| compound | space group | case | theory | average volume per atom [Å^3/atom] | lab value |
|---|---|---|---|---|---|
| ordered Sc₀.₅Al₀.₅BN₂ | Pm | -3% uniaxial strain along [001] | PBEsol | 8.4 | - |
| Ni₅Gd₂Si₄ | C2/m | - | PBE+U | 15.1 | - |
| AlB₅N₄Sb₂ | P3m1 | - | r2SCAN+rVV10 | 12.3 | - |
| Sr3BaHF7 | Amm2 | - | SevenNet-0 (machine-learned potential) | 17.7 | - |
| Al₃PAsSb | Imm2 | - | PBE | 24.6 | - |
| NbHf₅C₆ | C2/m | - | PET-OMAD-S (machine-learned potential) | 12.0 | - |
| Zr | Fm3̄m | - | revTPSS | 22.6 | Zr (Im-3m): volume = 23.72 Å³/atom (diffraction) |
| Nb₂ScCsO₇ | P4/mmm | - | PBE | 15.4 | - |